Co2Ge2TaTi [P4mm] / DFT (PBEsol) / formation energy from the elements: -0.6 eV per atom
Cu2MgTi [Fm-3m] / DFT-LDA / formation energy from the elements: -0.1 eV per atom
LaTaAs2 [R-3m] / rMS-RPBEl / formation energy from the elements: -0.9 eV per atom
Al2OsTi [F-43m] / LAK / formation energy from the elements: -0.6 eV per atom
CuNO3 (copper(I) nitrate) [R-3c] / RPA@r2SCAN / formation energy from the elements: -0.2 eV per atom
O4PbPt [I41md] / SevenNet-l3i5 (machine-learned potential) / formation energy from the elements: -0.6 eV per atom
Li4ZrS4 [I-42m] / PBEsol+SOC / formation energy from the elements: -1.3 eV per atom
Br2HLu [P63/mmc] / MS-PBEl (remark: doubtful: it includes the strain energy of another functional's geometry) / formation energy from the elements: -1.5 eV per atom
AsB4P3 [P-43m] / PET-OMat-S (machine-learned potential) / formation energy from the elements: -0.3 eV per atom
NbSiTa2 [Ama2] / TM / formation energy from the elements: -0.4 eV per atom
CuInS2 [P3m1] / r2SCAN meta-GGA / formation energy from the elements: -0.6 eV per atom; vs experiment: CuInS2 (I-42d): formation enthalpy = -221.7 kJ/mol
ZnGa2S4 (zinc thiogallate) [I-42m] / SCAN+rVV10 (remark: doubtful: it includes the strain energy of another functional's geometry) / formation energy from the elements: -0.9 eV per atom